PET-MAD-S 1.6 (machine-learned potential) gives HfTiCN [P4/mmm] ((001)-plane biaxial strain: +2%, cell clamped out of plane) a lowest optical phonon frequency at Γ (imaginary shown as negative) of 190.6 1/cm.
PET-MAD-S 1.6 (machine-learned potential) gives CuAl2 [C2/m] an atomic volume of 14 Å³ per atom. Experiment gives CuAl2 (I4/mcm) a volume of 14.96 Å³/atom (diffraction).
PBEsol predicts that Al2GaGdO6 [Cm] has a lattice constant a of 13.82 Å, a lattice parameter b of 3.001 Å, a lattice constant c of 5.712 Å, a mass density of 5.552 g/cm3, an average nearest-neighbour interatomic distance of 1.860 Å and a conventional-cell β of 107.9 degrees.
PBEsol gives GeSc2Se2Te2 [P1] a computed band-gap energy of 0.0 eV.
PBEsol gives TiSnSr2O6 [I4/m] a low-frequency dielectric constant of 31.
PBEsol gives MgZn7S8 [Pm] an atomic volume of 20 Å³ per atom.
PBE gives SnZrO4 [P-4m2] an atomic volume of 12 Å³ per atom.
SCAN gives sodium hexafluoroscandate [Fm-3m] an average electron effective mass of 0.60 m_e.
PBE predicts that AlGa2Sb3 [P6_3mc] has a mass density of 4.888 g/cm3, an average nearest-neighbour interatomic distance of 2.691 Å, a lattice constant a of 4.386 Å, a lattice constant c of 21.69 Å and an average Sb-site bond length (4 nearest neighbors) of 2.694 Å.
WC predicts that Ga3PSb2 [Imm2] (biaxial ε_∥ = -1.2%, (010) plane) has an atomic volume of 25 Å³ per atom.
PET-OMat-S (machine-learned potential) predicts that monoclinic HfO2 [P21/c] (+3% biaxial strain in the (001) plane) has an atomic volume of 12 Å³ per atom. Measurements on unstrained HfO2 (P21/c) find a volume of 11.53 Å³/atom (diffraction).
MACE-MPA-0 (machine-learned potential) gives TaScSn2O6 [Amm2] a ΔE_f of -2.5 eV atom⁻¹.
PBE+D3(BJ) predicts that Hf2SSe3 [P3m1] (uniaxial strain ε = +1.2% along [11-20]) has a hole effective mass (harmonic mean over directions) of 0.250 m_e, an elastic strain energy of 1.188 meV per atom and a longitudinal stress in uniaxial tension (+) or compression (−) of 1.387 GPa.
PBE gives cobalt digermanide [Cmce] a D(E) averaged from about 0.4 eV below to about 0.4 eV above E_F of 0.473 states/eV per atom.
HSE06 predicts that SrCrO4 [I41/amd] (on the lattice of CaCrO4) has a computed band-gap energy of 3.8 eV. Experiment gives unstrained SrCrO4 (monazite-type, P21/c) a band gap of 2.45 eV (optical absorption).
MACE-MPA-0 (machine-learned potential) predicts that KBiZr2O6 [Pmm2] (+3.6% uniaxial strain along [010], other dimensions held) has an elastic strain energy of 11.22 meV per atom and a longitudinal stress in uniaxial tension (+) or compression (−) of 6.178 GPa.
SevenNet-l3i5 (machine-learned potential) predicts that Al2Co [Cmmm] has a ΔE_f of -0.4 eV atom⁻¹.
RPBE predicts that KTlAl2F8 [Cmmm] has a computed band-gap energy of 5.5 eV.
LDA gives Pt [Fm-3m] a D(E) averaged from about 0.2 eV below to about 0.2 eV above E_F of 1.736 states/eV per atom, an avg. Fermi velocity v_F of 4.438 10⁵ m/s, a Voigt–Reuss–Hill shear modulus of 73.42 GPa, a VRH Young's modulus of 204.2 GPa, a C11 of 385.8 GPa and a C12 of 272.7 GPa. Experiment gives Pt (Fm-3m) a shear modulus of 62.2 GPa, a Young's modulus of 167 GPa (293 K), a C11 of 347 GPa (fcc) and a C12 of 251 GPa (cubic, single crystal, 298 K).
PET-OMAD-S (machine-learned potential) predicts that TiHfC2 [Cm] has an atomic volume of 11 Å³ per atom.
PBE predicts that CoRh [Fd-3m] (remark: doubtful: it includes the strain energy of another functional's geometry) has a ΔE_f of 0.1 eV atom⁻¹.
PBE predicts that MnO2 [Fm-3m] has a magnetization M of 1.0 μ_B/atom.
PBEsol predicts that GaFe2N3 [Imm2] has an atomic volume of 10 Å³ per atom.
PBEsol gives Mo2Zr3HfN6 [P-3m1] (biaxial ε_∥ = -0.5%, (11-20) plane) a lattice constant a of 3.001 Å, a lattice constant c of 17.15 Å, a mass density of 8.996 g/cm3, an average nearest-neighbour interatomic distance of 2.224 Å, a minimum distance from Zr to its nearest neighbors of 2.286 Å and a longest Zr–X distance (X = first-shell neighbor) of 2.306 Å.